DFT (r2SCAN) predicts that Ga7MnPt8Sn8 (F-43m, No. 216) has a heat of formation of -0.54 eV/atom. DFT (r2SCAN) gives Ca5Ge8Ni17 (Amm2, No. 38) a heat of formation of -0.42 eV/atom. DFT (r2SCAN) predicts that In8Mo12O47 (P1, No. 1) has a heat of formation of -2.01 eV/atom. DFT (r2SCAN) gives HfMg2Sc2 (R-3m, No. 166) a heat of formation of 0.02 eV/atom. r²SCANh gives Ba8O47Pt8SeTe8 (P1, No. 1) a heat of formation of -1.52 eV/atom. DFT (r2SCAN) predicts that MnGaGe (Immm) has a heat of formation of 0.05 eV/atom. DFT (r2SCAN) gives KPbVO4 (Pnma) a heat of formation of -2.23 eV/atom. r²SCAN+rVV10 predicts that As2Ca4S (I-42d, No. 122) has a heat of formation of -1.69 eV/atom. DFT (r2SCAN) predicts that Al3Ge4Sc2Zn (Pm, No. 6) has a heat of formation of -0.40 eV/atom. r²SCAN+rVV10 predicts that AgTe2Tl (P4/nmm, No. 129) has a heat of formation of -0.19 eV/atom. Experiment gives AgTe2Tl (phase not stated) a formation enthalpy of -62.1 kJ/mol (298 K, EMF). r²SCAN+U gives Ca3FeAlHf2SiO12 (I-42d) a heat of formation of -3.37 eV/atom. DFT (r2SCAN) predicts that ordered CuIn0.5Al0.5Se2 (I-4, No. 82) has a heat of formation of -0.65 eV/atom. DFT (r2SCAN) predicts that Pd3Zr7 (P63mc, No. 186) has a heat of formation of -0.39 eV/atom. DFT (r2SCAN) predicts that Fe4Co (I4/m) has a heat of formation of -0.10 eV/atom. DFT (PBEsol) predicts that PuCo2B2 (I4/mmm) has a heat of formation of -0.33 eV/atom. DFT (r2SCAN) gives Ni7Pd5 (C2/m, No. 12) a heat of formation of 0.06 eV/atom. DFT (r2SCAN) gives GeIr3Np2 (P63/mmc, No. 194) a heat of formation of -0.80 eV/atom. DFT (r2SCAN) predicts that Y2Si3O3N4 (P-421m) has a heat of formation of -2.34 eV/atom. r²SCAN+U predicts that thortveitite-type Mn2P2O7 (C2/m) has a heat of formation of -2.46 eV/atom. r²SCAN+rVV10 predicts that B1 OSr has a heat of formation of -3.04 eV/atom. When it is measured, the formation enthalpy is -592 kJ/mol, or -3.068 eV/atom (298 K, Kubaschewski thermochemical tables). r²SCAN+rVV10 predicts that InSb (P4/nmm, No. 129) has a heat of formation of -0.03 eV/atom. Experiment gives InSb (F-43m) a formation enthalpy of -30.5 kJ/mol (298.15 K). DFT (r2SCAN) gives Pt5Sn2 (P4/mmm, No. 123) a heat of formation of -0.39 eV/atom. DFT (r2SCAN) gives CPTi2 (P63/mmc, No. 194) a heat of formation of -1.13 eV/atom. hybrid DFT (HSE06) gives LaMnNbO6Sr (Pc, No. 7) a heat of formation of -2.96 eV/atom.